First-principles data

At the r²SCAN level, monoclinic Ga$_{3}$Si$_{4}$Sr$_{2}$ (Cm) shows an E$_{form}$ of -0.32 eV atom⁻¹.

According to HSE, trigonal Al$_{2}$CS (P$\bar{3}$m1) has a calculated minimum direct band gap of 4.03 eV.

At the r²SCAN level, hexagonal CuSi (P6$_{3}$/mmc) shows an E$_{form}$ of 0.13 eV atom⁻¹.

According to r2SCAN+rVV10, AgCuPtS2 (Cmc21) has a net magnetic moment μ of 0.00 μ_B/atom.

At the r2SCAN+rVV10 level, orthorhombic IrMo$_{3}$Te$_{5}$ (Pmc2$_{1}$) shows an average volume per atom of 23.9 A^3/atom.

According to GGA-PBEsol, the (010) surface of CaNbO3 (Pnma) has a work function φ of 2.92 eV.

Measurements on CuFeO2 (R-3m) find a volume of 11.41 Å³/atom (diffraction). According to r2SCAN+U, tetragonal CuFeO$_{2}$ (I4$_{1}$cd) has an average volume per atom of 15.1 A^3/atom.

At the r2SCAN+rVV10 level, rhombohedral HfN$_{2}$Sn (R3m) shows a shear modulus G of 37 GPa and a modulus of elasticity in tension of 94 GPa.

According to r²SCAN, tetragonal Ge$_{2}$Mn$_{2}$Nd (I4/mmm) has an E$_{form}$ of -0.62 eV atom⁻¹.

At the r²SCAN level, TiO(SO3) (P21/c) shows an average volume per atom of 13.2 A^3/atom.

According to GGA-PBEsol, hexagonal CFeNb$_{2}$ (P6$_{3}$/mmc) has a shear modulus G of 75 GPa and a modulus of elasticity in tension of 200 GPa.

According to r²SCAN, monoclinic CoHf$_{2}$LaN$_{4}$ (C2/m) (remark: the magnetic order is undecided) has a net magnetic moment μ of 0.00 μ_B/atom.